Compound  Space group  Case  Theory  Remark  Result  experiment
CsBaPS4  Pnma  -  r2SCAN  -  ρ 3.47 g/cm³; energy relative to competing phases -42 meV atom⁻¹; energy of cohesion 3.98 eV/atom  -
Bi24V2O41  P222  Tc_Bi  r2SCAN, against HSE06's band edges  -  donor ionization energy 0.60 eV; depth of the deepest CTL from the closest band edge 1.02 eV  -
Ti3O3N2  Cmcm  -  r2SCAN  -  V/N 11.4 Å³/atom  -
Fe3Co4Si  I4/mmm  -  r2SCAN  -  transport spin polarisation Pt (negative for minority spin) 89 %; smallest principal value of the plasma frequency tensor 5.55 eV; largest principal plasma frequency 5.76 eV; ρλ product 13.5 10⁻¹⁶ Ω m²; resistivity times electron mean free path along the axis where the product is smallest 12.6 10⁻¹⁶ Ω m²; resistivity scaling figure of merit ρ0 × λ (worst axis) 15.7 10⁻¹⁶ Ω m²  -
cubic Laves phase LaAl2  Fd-3m  -  r2SCAN  -  V/N 22.3 Å³/atom  -
Nd2Rh4In3  C2/m  -  r2SCAN  -  bulk modulus B 112 GPa  -
Sr2GaSbO6  I4/m  -  DD-r2SCANH with spin-orbit coupling  -  DD-r²SCANH Eg(min. direct) − Eg(fundamental) 0.00 eV  -
TiBe12  I4/mmm  (101) surface  r2SCAN  on the first side of (101), with the saddle 0.24 eV below the gas  activation barrier Ea for dissociative adsorption of H2(g) calculated with the r2SCAN functional 0 eV  -
(001) ZrMoSi surface  Pnma  -  LDA  -  work function 4.35 eV  -
LiGaGe  P6_3mc  -  r2SCAN+rVV10  -  modulus of rigidity 48 GPa; Young's modulus of elasticity 116 GPa  -
Bi2SnTe4  R-3m  -  r2SCAN  -  optical dielectric constant calculated with r2SCAN 30.34  -
Mn5Ir  Cmmm  -  r2SCAN  -  energy cost of the most favourable interchange of two atoms of different species 0.39 eV  -
Nb5Si3  I4/mcm  Sn at infinite dilution  r2SCAN  -  solution enthalpy ΔH_sol of tin -0.65 eV; solution enthalpy ΔH_sol of Sn at the solid solubility limit 0.02 eV; Sn impurity relaxation volume Ω_rel 8.7 Å^3  -
γ-TiAl  P4/mmm  treated as non-magnetic  r2SCAN  -  E_form -0.44 eV/atom  TiAl (P4/mmm): formation enthalpy = -72.7 kJ/mol, or -0.377 eV per atom
Fe6AlSn  P4/mmm  -  r2SCAN  -  average energy of a set of vacancies 0.80 eV  -
FeTi5Nb18O36  P3  -  r2SCAN+U  -  modulus of rigidity 74 GPa; Young's modulus of elasticity 194 GPa  -
BiOS  I4/mmm  -  optB86b-vdW  -  total magnetic moment per atom 0.00 Bohr magnetons per atom  -
ZnIn2SnO6  Ibca  -  G₀W₀@r2SCAN  -  calculated difference between the direct and fundamental G0W0 band gaps without excitonic effects 0.00 eV  -
Ti5N2  C2/c  dilute Mn solute  r2SCAN  -  solution enthalpy ΔH_sol of manganese 0.93 eV; solution enthalpy ΔH_sol of Mn at the solid solubility limit 1.17 eV; Mn impurity relaxation volume Ω_rel -3.2 Å^3  -
body-centered tetragonal NbO2  I4_1/a  -  HSE06  -  calculated direct gap Eg^dir 1.64 eV; calculated Eg^SOC 1.49 eV  band gap = 0.88 eV
BaHgS2  Pmc2_1  -  r2SCAN+rVV10  -  E_form -1.40 eV/atom  -
CaMn3(P2O7)2  P2_1/c  -  r2SCAN  -  V/N 11.8 Å³/atom  -
SrCeO3  R-3  -  r2SCAN  -  ρ 5.45 g/cm³; energy relative to competing phases 51 meV atom⁻¹; energy of cohesion 6.26 eV/atom  SrCeO3 (monoclinic perovskite): density = 5.765 g/cm³ (theoretical density)
α-BiNbO4  -  Ge_Bi  the study of a defect (r2SCAN, against HSE06's band edges)  -  defect formation energy at mid-gap under the most favorable growth conditions 1.45 eV  -